With RPBE, we obtain for orthorhombic PtSi a mean atomic volume of 16 Å³/atom. When it is measured, the volume is 14.79 Å³/atom (diffraction).
Calculations on CdCl2-type NiI$_2$ (R$\bar{3}$m) with revTPSS (remark: it relaxed far from the starting structure) yield a mean atomic volume of 38 Å³/atom.
Calculations on PtAs$_2$ (Pa$\bar{3}$) with revPBE yield a mean atomic volume of 19 Å³/atom. When PtAs2 (Pa-3) is measured, the volume is 17.70 Å³/atom (diffraction).
Calculations on PbCl2-type ThS$_2$ (Pnma) with r²SCAN yield a mean atomic volume of 23 Å³/atom. As measured, it has a volume of 22.25 Å³/atom (diffraction).
With r²SCAN, we obtain for RbPSe$_6$ (Pca2$_1$) a mean atomic volume of 31 Å³/atom. Experiment gives RbPSe6 (Pca21) a volume of 28.92 Å³/atom (293 K, diffraction).
With r2SCANh, we obtain for Li2In2GeS6 (Cc) a mean atomic volume of 23 Å³/atom. As measured, it has a volume of 22.29 Å³/atom (296 K, diffraction).
With r2SCANh, we obtain for Yb2CdS4 (Fd-3m) a mean atomic volume of 24 Å³/atom. Experiment gives Yb2CdS4 (Fd-3m) a volume of 24.24 Å³/atom (diffraction).
Calculations on K$_2$O$_2$ (Cmce) with optB86b-vdW yield a mean atomic volume of 19 Å³/atom. In experiments on K2O2 (Cmce), the volume is 19.10 Å³/atom (diffraction).
Calculations on Ba$_2$YInTe$_5$ (Cmc2$_1$) with RPBE yield a mean atomic volume of 39 Å³/atom. In the lab, it shows a volume of 35.49 Å³/atom (153 K, diffraction).
Calculations on Ru$_2$TiGe (Fm$\bar{3}$m) with BEEF-vdW yield a mean atomic volume of 14 Å³/atom.
With BLYP, we obtain for ZrI3 (Pmmn) (remark: it relaxed far from the starting structure) a mean atomic volume of 125 Å³/atom. When ZrI3 (P63/mcm) is measured, the volume is 37.78 Å³/atom (diffraction).
With LDA, we obtain for Sc5Sn3 (P63/mcm) a mean atomic volume of 22 Å³/atom. Experiment gives Sc5Sn3 (P63/mcm) a volume of 22.85 Å³/atom (diffraction).
Calculations on KCu$_3$S$_2$ (C2/m) with r2SCAN+D3 yield a mean atomic volume of 17 Å³/atom. In experiments on it, the volume is 18.23 Å³/atom (diffraction).
Calculations on InBr$_3$ (C2/m) with B3LYP (remark: it relaxed far from the starting structure) yield a mean atomic volume of 57 Å³/atom. Experimentally, it has a volume of 30.33 Å³/atom (diffraction).
Calculations on spinel LiTi$_2$O$_4$ (Fd$\bar{3}$m) with r²SCAN yield a mean atomic volume of 11 Å³/atom. Experimentally, LiTi2O4 (Fd-3m) has a volume of 10.55 Å³/atom (diffraction).
With optB88-vdW, we obtain for orthorhombic SrH$_2$ a mean atomic volume of 15 Å³/atom. In the lab, SrH2 (Pnma) shows a volume of 14.93 Å³/atom (293 K, diffraction).
Calculations on GdCd$_4$O(BO$_3$)$_3$ (Cm) with HSE06+D3 yield a mean atomic volume of 12 Å³/atom. Experiment gives it a volume of 12.04 Å³/atom (293 K, diffraction).
With r2SCAN0, we obtain for tetragonal SrC$_2$ a mean atomic volume of 19 Å³/atom. Experiment gives it a volume of 19.09 Å³/atom (diffraction).
With vdW-DF2, we obtain for L12 ScAl$_3$ a mean atomic volume of 18 Å³/atom.
With r2SCANh, we obtain for K$_2$CuIn$_3$Se$_6$ (C2/c) a mean atomic volume of 29 Å³/atom. When it is measured, the volume is 28.88 Å³/atom (293 K, diffraction).
With PBE0, we obtain for Tl$_4$CdI$_6$ (P4/mnc) a mean atomic volume of 40 Å³/atom. In experiments on it, the volume is 37.20 Å³/atom (293 K, diffraction).
Calculations on CuN$_3$ (I4$_1$/a) with AM05 (remark: it relaxed far from the starting structure) yield a mean atomic volume of 49 Å³/atom.
Calculations on face-centered cubic Rh with r2SCANh yield a mean atomic volume of 14 Å³/atom. In experiments on it, the volume is 13.75 Å³/atom (diffraction).
Calculations on NaCl-type TbN with AM05 yield a mean atomic volume of 15 Å³/atom. Measurements on it find a volume of 15.01 Å³/atom (diffraction).
Calculations on La2S3 (Pnma) with BLYP yield a mean atomic volume of 27 Å³/atom. When it is measured, the volume is 25.78 Å³/atom (diffraction).
Calculations on NaClO$_3$ (P2$_1$3) with r2SCAN, at 300 K with vibrations yield a mean atomic volume of 15 Å³/atom. As measured, it has a volume of 14.24 Å³/atom (diffraction).
With RPBE, we obtain for Na$_2$ZnSn$_2$S$_6$ (Fdd2) a mean atomic volume of 28 Å³/atom. When it is measured, the volume is 25.28 Å³/atom (293 K, diffraction).
Calculations on AlB2-type TiB$_2$ (P6/mmm) with BEEF-vdW yield a mean atomic volume of 9 Å³/atom. In experiments on it, the volume is 8.55 Å³/atom (diffraction).
Calculations on K$_3$Ta$_2$AsSe$_{11}$ (Cc) with BLYP (remark: it relaxed far from the starting structure) yield a mean atomic volume of 34 Å³/atom. Measurements on K3Ta2AsSe11 (Cc) find a volume of 27.78 Å³/atom (diffraction).
With vdW-DF3-opt2, we obtain for huebnerite manganese(II) tungstate a mean atomic volume of 11 Å³/atom. Measurements on MnWO4 (P2/c) find a volume of 11.50 Å³/atom (diffraction).
With vdW-DF-cx, we obtain for D022 VAl$_3$ (I4/mmm) a mean atomic volume of 15 Å³/atom.
With BEEF-vdW, we obtain for Li$_2$GeO$_3$ (Cmc2$_1$) a mean atomic volume of 11 Å³/atom. When it is measured, the volume is 10.66 Å³/atom (diffraction).